1. MgFe3Se4 (P-4m2), no spin: r²SCAN density of states within about 0.4 eV of the Fermi level 0.931 states/eV per atom
2. Hf2ZrS3Se3, sheet, +1% uniaxial strain along a shortest lattice vector: HSE06@PBE electron affinity 4.69 eV
3. Ta5W2C7 (R-3m): r²SCAN lattice constant a 3.137 Å, lattice constant c 53.73 Å, density 14.76 g/cm³, mean distance to the nearest neighbour 2.205 Å, shortest distance from W to its first shell of neighbours 2.161 Å, longest distance from W to its first shell of neighbours 2.232 Å
4. LiMn2O3 (C2/c): PBEsol (remark: not the ground state) shortest distance from Li to its first shell of neighbours 2.085 Å, longest distance from Li to its first shell of neighbours 2.173 Å
5. MgFe2O4 (Fd-3m): HSE06 (remark: not the ground state) net moment 1.43 μB/atom; vs experimental value: saturation moment per atom = 0.157 μB (spinel, extrapolated to 0 K)
6. YAlN2 (R3m): PBE volume 14.5 Å³/atom
7. SnSi6C7 (R3m), -0.75% uniaxial strain along [0001]: PBEsol hole mass (harmonic mean over directions) 0.619 m_e, energy relative to the unstrained cell 0.990 meV/atom, uniaxial stress, positive in tension -3.736 GPa
8. Cs2O (P6_3/mmc): HSE06@PBE calculated band gap 2.12 eV; vs experimental value: Cs2O (R-3m): band gap = 2.0 eV
9. Ga2Al2SbPAs2 (Aem2), -4.5% biaxial strain in the (010) plane, other dimensions held: PBEsol mean electron mass 0.19 m_e
10. Hf3GeO8 (P-42m), using the Hf3ZrO8 cell parameters: revTPSS calculated smallest direct gap 4.120 eV
11. NiMn2SnO6 (R3): WC largest spin moment on one atom 3.812 μB
12. GeSi7 (P-43m), -3.6% (001) biaxial strain, out-of-plane dimension fixed: GFN1-xTB (tight binding) (remark: without LO-TO splitting) top optical phonon 501 cm-1
13. ZrTi7N8 (C2/m), +1% biaxial strain in the (001) plane: rSCAN density of states within about 0.4 eV of the Fermi level 0.394 states/eV per atom
14. Cd4Ni2Se3Te3 (Pm): SevenNet-l3i5 (machine-learned potential) (remark: without LO-TO splitting) top optical phonon 218 cm-1
15. Na3AlP2 (C2/c), -3% equibiaxial strain in (001): LDA mean electron mass 0.49 m_e
16. TaW2S5Se, sheet: PBE (remark: doubtful) work function 5.71 eV
17. Ba2SrTi3O9 (Amm2), -1.5% equibiaxial strain in (001): PBEsol lattice constant a 3.876 Å, lattice constant b 5.523 Å, lattice constant c 17.00 Å, density 5.930 g/cm³, mean distance to the nearest neighbour 2.063 Å, shortest distance from O to its first shell of neighbours 1.872 Å
18. AlTaCSi (R3m): PBE energy of formation -0.20 eV/atom
19. SrPbCl4 (P4/nmm): vdW-DF-C09 calculated band gap 2.87 eV
20. Ag3NbS4 (P-43m): PBEsol Poisson's ratio (Hill average) 0.289, longitudinal speed of sound in a polycrystal 3.378 km/s, transverse speed of sound in a polycrystal 1.839 km/s, elastic Debye temperature 205.8 K, hole mass (harmonic mean over directions) 0.708 m_e
21. MgLaScO4 (I4mm): MACE-MPA-0+D3(BJ) (machine-learned potential) volume 12.3 Å³/atom
22. RePt3S6Se2 (P2/m): PBE+D3(BJ) density 8.538 g/cm³, mean distance to the nearest neighbour 2.412 Å, lattice constant a 4.896 Å, lattice constant b 3.572 Å, lattice constant c 12.48 Å, β of the conventional cell 90.16 °
23. Pd3Cu3Sn2 (R3m), using the Co3Cu3Sn2 cell parameters: r2SCAN+rVV10 density of states within about 0.2 eV of the Fermi level 0.291 states/eV per atom
24. InGaSc2N4 (P3m1), 10% unlike-species pairs, P3m1 ordering: rSCAN (remark: doubtful: it includes the strain energy of another functional's geometry) energy relative to the P3m1 order with 20% unlike pairs -8.602 meV/atom
25. Fe3TlTe3 (P63/m), +2.4% uniaxial strain along [0001]: PBE lattice constant a 9.406 Å, lattice constant c 4.351 Å, density 7.519 g/cm³, mean distance to the nearest neighbour 2.701 Å, shortest distance from Fe to its first shell of neighbours 2.482 Å, longest distance from Fe to its first shell of neighbours 2.716 Å; vs experimental value: unstrained Fe3TlTe3 (P63/m): a = 9.35, c = 4.223 Å (diffraction)
26. SrSnI2 (P-3m1): PBEsol density 5.080 g/cm³, mean distance to the nearest neighbour 3.356 Å, lattice constant a 4.133 Å, lattice constant c 10.17 Å, mean distance from the Sn site to its 6 nearest neighbours 3.778 Å
27. Ca2MgPbGe2 (P-4m2), 67% unlike-species pairs, P-4m2 ordering: MACE-MPA-0 (machine-learned potential) energy relative to the P-4m2 order with 100% unlike pairs 59.68 meV/atom
28. Ga2SeS, sheet, +0.5% biaxial strain in its plane: PBE (remark: doubtful) hole mass (harmonic mean over directions) 2.398 m_e
29. BaSe2 (I4/mmm): LDA (remark: doubtful) mean electronic relative permittivity 6.578, long-wavelength refractive index (mean over directions) 2.565
30. Mo2S3Se, 2D slab, in-plane ε_xx = ε_yy = +1%: PET-OMat-S (machine-learned potential) energy relative to the unstrained cell 2.744 meV/atom, mean in-plane stress, positive in tension 1.448 N/m
31. HfSiO4 (C2): PBE energy of formation -3.06 eV/atom; vs experimental value: HfSiO4 (I41/amd): formation enthalpy = -2050 kJ/mol, or -3.542 eV/atom (powder, 298 K, drop solution calorimetry)
32. BaSrRu2O6 (P4/mmm), -1% biaxial strain in the (100) plane: PBEsol volume 12.2 Å³/atom